Calculated properties

- Si$_{8}$BAs [No. 1], compare: mixture: DFT-PBEsol volume calculated with the PBEsol functional 18.41 A^3/atom, PBEsol formation energy -0.003 eV per atom
- K2TaSbO6 [Fm-3m], compare: mixture: DFT-PBEsol volume calculated with the PBEsol functional 12.57 A^3/atom, PBEsol formation energy -2.182 eV per atom
- LuCu$_{3}$(BO$_{3}$)$_{2}$ [No. 148], compare: mixture: DFT-PBEsol volume calculated with the PBEsol functional 10.88 A^3/atom, PBEsol formation energy -1.819 eV per atom
- Ta$_{3}$Sb [No. 223], compare: elements: DFT-PBEsol volume calculated with the PBEsol functional 17.98 A^3/atom, PBEsol formation energy -0.153 eV per atom [experiment: volume 18.24 Å³/atom (diffraction)]